First-principles data

lead tetrafluoride in I4/mmm, No. 139; PBEsol+D3(BJ); calculated lowest direct bandgap: 2.296 eV
Na3V6N11 in P4bm, No. 100; r2SCAN0; calculated lowest direct bandgap: 2.906 eV
cotunnite-type cadmium fluoride; PBE0@PBE; calculated lowest direct bandgap: 5.654 eV; vs lab value: CdF2 (Fm-3m): smallest direct gap = 8.4 eV
ordered In0.5Ga0.5Se, ultrathin sheet; HSE06@PBE; calculated lowest direct bandgap: 2.625 eV
In2AlP2As in P3m1, No. 156; MS2; calculated lowest direct bandgap: 1.094 eV
NaSnP in P63mc, No. 186; PBE0; calculated lowest direct bandgap: 2.839 eV
GaAsSe2Te, sheet; GGA-PBEsol; calculated lowest direct bandgap: 1.146 eV
ordered Hf0.75Zr0.25O2 in P-4m2, No. 115, +1.6% biaxial strain in the (100) plane; PBE0@PBE; calculated lowest direct bandgap: 7.046 eV
2H-AgGaO2 in P63/mmc, -3.6% biaxial strain in the (0001) plane, other dimensions held; HSE06@PBE; calculated lowest direct bandgap: 3.370 eV; vs lab value: unstrained AgGaO2 (Pna21): band gap = 2.19 eV (powder)
CdZnSeTe in R3m, +2.4% biaxial strain in the (10-10) plane, other dimensions held; HSE (remark: doubtful: the step to a band edge, which was taken from another method's bands, may not hold here); calculated lowest direct bandgap: 0.711 eV
tin disulfide in Fd-3m, No. 227; LDA (VWN); calculated lowest direct bandgap: 0.990 eV; vs lab value: SnS2 (CdI2 type (C6), P-3m1): smallest direct gap = 2.88 eV (direct transition, optical absorption)
Ga5AlN6 in P3m1, No. 156, -3.6% biaxial strain in the (10-10) plane; HSE06@PBE; calculated lowest direct bandgap: 3.458 eV
aluminum chloride in C2/m, No. 12, -1.5% biaxial strain in the (001) plane; HSE06@PBE; calculated lowest direct bandgap: 6.667 eV
SnSi2O6 in C2, No. 5, at 3 GPa; GGA-PBEsol; calculated lowest direct bandgap: 3.622 eV
MgO in Fm-3m, +1.5% biaxial strain in the (111) plane; GW (G0W0 from PBE); calculated lowest direct bandgap: 6.805 eV; vs lab value: unstrained MgO (Fm-3m): band gap = 7.8 eV
Al2GeO4F2 in Pnma; HSEsol; calculated lowest direct bandgap: 6.375 eV
InGa3Al2N6 in Cm, +1% uniaxial strain along [010]; HSE06@PBE; calculated lowest direct bandgap: 3.026 eV
GeSi2C3 in P3m1, No. 156; HSE06@PBE; calculated lowest direct bandgap: 4.101 eV
cubic perovskite lanthanum aluminate, -0.8% biaxial strain in the (001) plane; HSE06@PBE; calculated lowest direct bandgap: 5.250 eV; vs lab value: unstrained LaAlO3 (perovskite, R-3c): band gap = 5.6 eV
tetragonal perovskite barium titanate, on the lattice of PbTiO3; HSE; calculated lowest direct bandgap: 3.986 eV; vs lab value: unstrained BaTiO3 (tetragonal, P4mm): smallest direct gap = 3.13 eV (single crystal, 298 K, from k^2 extrapolation, optical absorption edge)
GeBr4 in P21/c, at 3 GPa; revTPSS; calculated lowest direct bandgap: 3.055 eV
Sn2GeSiO8 in Cmmm, No. 65, -0.5% biaxial strain in the (010) plane; PBE0@PBE; calculated lowest direct bandgap: 4.161 eV
C3Si in P-4m2, No. 115, +1% biaxial strain in the (001) plane; GW (G0W0 from PBE); calculated lowest direct bandgap: 2.688 eV
α-aluminum fluoride; DFT-LDA; calculated lowest direct bandgap: 7.657 eV; vs lab value: band gap = 11.0 eV (approximate value)